Simulation summary

When Sb₂Se₂Te (R3m) is calculated with rev-vdW-DF2, the lattice constant a is 4.145 Å and the lattice constant c is 29.05 Å. In experiments on it, a = 4.112, c = 29.495 Å (diffraction).
We ran r2SCAN+rVV10 on a thin film exposing the (100) face of W₃Mo₂ (about 13 Å thick ({211} on the underlying cubic axes), with Ru for the outermost W) and found that its density of states within about 0.2 eV of the Fermi level is 0.855 states/eV per atom.
When Ge₂BiSbTe₅ (010) (Cm) (12.1 Å film) is calculated with HSE, the calculated band gap is 1.02 eV.
When Mg4Ir10CoNiB4 (P4/m) is calculated with GGA-PBEsol, the volume is 12.5 Å³ per atom.
When a Mo substitutional on Ti (Mo_Ti) (site 1 of 3) in ZrTiN₂ (Pm) (1 in 6) is calculated with GGA-PBEsol, the density of states within about 0.4 eV of the Fermi level is 0.402 states/eV per atom.
When a neutral O vacancy (V_O) (next to 3 Mg and 1 Zn) in MgZn₂O₃ (P2₁) (24-atom cell) is calculated with HSE06@PBE, the calculated widest gap near the Fermi level is 2.053 eV and the calculated gap between filled and empty levels is 2.053 eV. As measured, MgZn2O3 (alloy, P63mc) has a band gap of 3.99 eV (film, optical transmission).
We ran GGA-PBEsol on Si₂CGe (P3m1) and found that its density of states within about 0.4 eV of the Fermi level is 0.220 states/eV per atom.
When CdHgS₂ (11-20) (P3m1) (6.2 Å film) is calculated with vdW-DF-cx (remark: doubtful: it includes the strain energy of another functional's geometry), the surface energy is 0.41 J/m².
We ran rev-vdW-DF2 on alpha-Ga₂O₃ (0001) (R-3c) (13.5 Å film) and found that its ionization potential is 7.16 eV.
When Sc₂CuGeN₄ (P-6m2) is calculated with GGA-PBE (remark: doubtful: it includes the strain energy of another functional's geometry), the energy of formation is -0.47 eV per atom.
When CaF2-type CoSi₂ is calculated with PW91, the density of states within about 0.2 eV of the Fermi level is 0.337 states/eV per atom and the mean Fermi velocity is 7.631 10⁵ m/s.
When the (0001) surface of Sc2O3 (R-3c) (9.6 Å film) is calculated with r²SCAN, the surface energy is 1.50 J/m².